DFT results

hexagonal molybdenum monophosphide by HISS => density of states within about 0.4 eV of the Fermi level 0.293 states/eV per atom
CaGe2Mn2 (Fmmm, orthorhombic) by PBEsol+DMFT => largest lasting moment of a d shell in the paramagnet 3.308 μB, largest instantaneous moment of a d shell 3.507 μB
AlN2Sc (I41/amd, tetragonal) by DFT-PBEsol => lowest optical phonon at the zone centre (negative if imaginary) 154.3 cm⁻¹
AlAs4GaIn2 (P3m1, trigonal) by DFT-r2SCAN => volume 25.6 Å³/atom
Al2Ru (Fddd, orthorhombic), -0.75% [010] uniaxial strain by MACE-MPA-0 (machine-learned potential) => energy relative to the unstrained cell 0.712 meV/atom, uniaxial stress, positive in tension -2.209 GPa
zinc tungsten oxide (C2/c, monoclinic) by rVV10 => formation energy -2.07 eV/atom [lab value: ZnWO4 (P2/c): formation enthalpy = -293 kcal/mol (298 K)]
Nb6TaZn (I4/mmm, tetragonal) by DFT-r2SCAN => density of states within about 0.2 eV of the Fermi level 1.154 states/eV per atom
AlAu2Ti (P4/mmm, tetragonal) by MS1 => formation energy -0.61 eV/atom
2H-stannic sulfide (P-3m1, trigonal) by PET-OMAD-S+D3(BJ) (machine-learned potential) => volume 21.0 Å³/atom
cobalt zirconium hexafluoride (R-3, rhombohedral) by DFT-PBEsol => volume 16.1 Å³/atom [lab value: volume = 15.07 Å³/atom (diffraction)]
F6LiRbZn (P312, trigonal), -1.5% [0001] uniaxial strain by DFT-r2SCAN => lattice constant a 5.150 Å, lattice constant c 6.002 Å, density 3.273 g/cm³, mean distance to the nearest neighbour 1.993 Å, shortest distance from Zn to its first shell of neighbours 1.885 Å, longest distance from Zn to its first shell of neighbours 1.885 Å
LuTaSe4 (P2/c), -2% uniaxial strain along [010] by DFT-r2SCAN => volume 24.3 Å³/atom
WGe5C6 (C222) by GFN1-xTB (tight binding) (remark: without LO-TO splitting) => highest zone-center phonon 689 cm-1
Ir3MoRu3Ta (P-6m2, hexagonal) by PET-OMAD-S (machine-learned potential) (remark: without LO-TO splitting) => highest zone-center phonon 246 cm-1
Cd2MgSe8Zn5 (P3m1, trigonal) by PET-OMat-S+D3(BJ) (machine-learned potential) => elastic constant C44 17.08 GPa, Poisson's ratio (Hill average) 0.339, longitudinal speed of sound in a polycrystal 4.046 km/s, transverse speed of sound in a polycrystal 1.999 km/s, elastic Debye temperature 229.9 K
dicesium telluride (Fm-3m, cubic) by WC => computed smallest direct gap 2.139 eV [lab value: Cs2Te (Pnma): band gap = 3.3 eV]
B2Cr3V (Fmm2, orthorhombic), +1.6% [001] uniaxial strain by HISS => density of states within about 0.2 eV of the Fermi level 0.342 states/eV per atom, energy relative to the unstrained cell 4.520 meV/atom, uniaxial stress, positive in tension 9.472 GPa
Ca3Ag2Zn (Cmmm) by WC => formation energy -0.26 eV/atom
C2RhY (C2, monoclinic) by PBEsol+DMFT => largest lasting moment of a d shell in the paramagnet 0.023 μB, largest instantaneous moment of a d shell 1.248 μB, mass enhancement of the quasiparticles 1.044
SeSr6Te5 (C2/m, monoclinic) by PET-OMAD-S (machine-learned potential) => shear modulus (Hill average) 21.37 GPa, Young's modulus (Hill average) 53.17 GPa, highest zone-centre vibration of the computed cell 149.8 cm⁻¹, Poisson's ratio (Hill average) 0.244, longitudinal speed of sound in a polycrystal 3.579 km/s, transverse speed of sound in a polycrystal 2.083 km/s
F4FeLi (Cmmm, orthorhombic), +1.6% [100] uniaxial strain by MS1 => largest spin moment on one atom 4.265 μB
SSc2 (P4/nmm, tetragonal), +1.5% equibiaxial strain in (100) by DFT-r2SCAN => lattice constant c 9.312 Å, density 3.231 g/cm³, mean distance to the nearest neighbour 2.559 Å, shortest distance from Sc to its first shell of neighbours 2.551 Å, longest distance from Sc to its first shell of neighbours 2.598 Å, strain normal to the (100) plane -1.121 %
BrClH2K4 (P2/m, monoclinic), under 2 GPa pressure by evGW0@r2SCAN => computed band gap 7.12 eV
AuBiCsRb (Ama2, orthorhombic) by r2SCAN+D3(BJ)-ATM (remark: without LO-TO splitting) => highest zone-center phonon 148 cm-1
Ga4N2PSb (Pm, monoclinic) by SevenNet-0 (machine-learned potential) (remark: doubtful: it relaxed to a cell whose proportions differ from the given one's by over 8%; without LO-TO splitting) => highest zone-center phonon 353 cm-1
GeHf2Si (Pmn21, orthorhombic) by PET-OMat-S (machine-learned potential) => shear modulus (Hill average) 74.61 GPa, Young's modulus (Hill average) 189.4 GPa, highest zone-centre vibration of the computed cell 342.5 cm⁻¹, energy of mixing from HfSi and HfGe in the Pnma structure 15.87 meV/atom, Poisson's ratio (Hill average) 0.270, longitudinal speed of sound in a polycrystal 4.709 km/s
CoLi2O2S2Sr2 (I4/mmm, tetragonal), -0.75% [001] uniaxial strain by DFT-HSE06 => computed band gap 0.00 eV
Hf2IrCo3 (R-3m) by PET-OMat-S (machine-learned potential) => volume 14.4 Å³/atom
N2OTi2 (I4/mmm, tetragonal), lattice fixed to that of Hf2N2O by M06-2X => computed smallest direct gap 4.958 eV
NbRuIrCo (Pmmm) by HSE03+SOC => computed band gap 0.00 eV
F2KO2 (C2/m, monoclinic) by DFT-PBEsol (remark: without LO-TO splitting) => highest zone-center phonon 1613 cm-1
beta-elemental tin (I41/amd, tetragonal), -1% equibiaxial strain in (110) by DFT-PBEsol => density of states within about 0.2 eV of the Fermi level 0.462 states/eV per atom, mean Fermi velocity 12.96 10⁵ m/s, Drude plasma energy (mean over directions) 9.181 eV, resistivity times mean free path, ρλ (mean over directions) 8.308 10⁻¹⁶ Ω m², energy relative to the unstrained cell 1.790 meV/atom, mean in-plane stress, positive in tension -1.080 GPa